formula & space group & experiment & theory & result \\
\hline
Er$_{4}$Pt$_{7}$Al$_{6}$ & Im$\bar{3}$m & - & DFT-PBE & volumetric mass density 11.98 g/cm^3; formation energy with respect to competing phases 5 meV per atom; D(E$_{F}$) 0.43 per eV per atom \\
Tl$_{2}$MgZrSe$_{4}$ & I$\bar{4}$2m & - & r2SCAN+rVV10 & magnetization M 0.00 μB per atom \\
YbBiO$_{4}$ & P2/c & - & DFT-r2SCAN & volumetric mass density 9.73 g/cm^3; formation energy with respect to competing phases -21 meV per atom; cohesion energy 4.63 eV per atom \\
L10 VIr & P4/mmm & volume 14.00 Å³/atom (diffraction) & DFT-r2SCAN & volume per atom 13.7 Å³/atom \\
CsInBiSb & C2/m & - & DFT-HSE06 & theoretical bandgap 0.85 eV \\
ilmenite-type CaPbO$_{3}$ & - & - & r2SCANh & volume per atom 14.3 Å³/atom \\
Sc$_{2}$Th$_{2}$Sn$_{2}$O$_{3}$ & I4/mmm & - & DFT-r2SCAN & magnetization M 0.00 μB per atom \\
ScNi$_{3}$B$_{2}$ & P6$_{2}$22 & - & DFT-r2SCAN & magnetization M 0.00 μB per atom \\
PN2H & P212121 & - & AFQMC on cohesion (against r2SCAN) & AFQMC correction to the cohesive energy 0.02 eV per atom \\
LiYS2 & R-3m & - & DFT-HSE06 & theoretical direct band gap 3.98 eV \\
NaFeF$_{3}$ & Cmcm & NaFeF3 (Pnma): ordered moment 4.25 μB (for Fe, at 2 K, by neutron diffraction, on a powder) & DFT-r2SCAN & largest local moment 3.44 Bohr magnetons; J$_{s}$ 0.00 T; magnetic energy difference ΔE = E$_{other}$ − E$_{FM}$ (lowest-energy other order) -16 meV per magnetic atom \\
cubic perovskite RbUO$_{3}$ & - & formation enthalpy -1521 kJ/mol (298.15 K, solution calorimetry) & DFT-PBE & E$_{form}$ -2.86 eV per atom \\